According to r²SCAN, orthorhombic B3AlSb4 in Amm2 has a volume of 21.0 Å3/atom.
At the r²SCAN level, hexagonal LaCuPb in P63mc (+0.75% biaxial strain in the (10-10) plane) shows a volume of 25.7 Å3/atom.
At the PBEsol level, orthorhombic Pt5Cu3 in Cmmm shows a volume of 13.8 Å3/atom.
According to r²SCAN, tetragonal Tl2SCl4Br2 in I4/mmm has a volume of 27.4 Å3/atom.
According to SOGGA, tetragonal ordered Mg0.5Cd0.5Se in I-42d has a volume of 26.9 Å3/atom.
According to EAM (force field), tetragonal TiTa2Mo5 in I4/mmm (+0.8% uniaxial strain along [110]) has a volume of 16.3 Å3/atom.
At the SevenNet-0+D3(BJ) (machine-learned potential) level, stannite-type copper zinc germanium selenide shows a volume of 21.6 Å3/atom. In the lab, it shows a volume of 21.73 Å³/atom (diffraction).
According to PBEsol, cubic V3W5 in Im-3m (+1.2% uniaxial strain along [111]) has a volume of 14.7 Å3/atom.
At the PET-OMat-S (machine-learned potential) level, β-NbPt3 (-2.4% biaxial strain in the (010) plane) shows a volume of 15.6 Å3/atom. Measurements on unstrained NbPt3 (P21/m) find a volume of 15.35 Å³/atom (diffraction).
At the SCAN+rVV10 level, monoclinic K2PbHfSe4 in P2/m shows a volume of 28.3 Å3/atom.
According to EAM (force field), Ti3Mo2Cu in P-3m1 has a volume of 16.2 Å3/atom.
According to MACE-MPA-0 (machine-learned potential), orthorhombic Zr4Ti2MoBi in Amm2 has a volume of 20.5 Å3/atom.
According to r²SCAN, zinc-blende tin telluride has a volume of 46.1 Å3/atom. Experiment gives SnTe (Fm-3m) a volume of 31.11 Å³/atom (diffraction).
According to PBEsol, tetragonal Ni4FeGa5 in P4/mmm has a volume of 11.8 Å3/atom.
At the mBEEF level, rhombohedral Li4RhAg3 in R-3m shows a volume of 14.0 Å3/atom.
At the SevenNet-l3i5 (machine-learned potential) level, LaAu2GaO4 in C2/m shows a volume of 16.1 Å3/atom.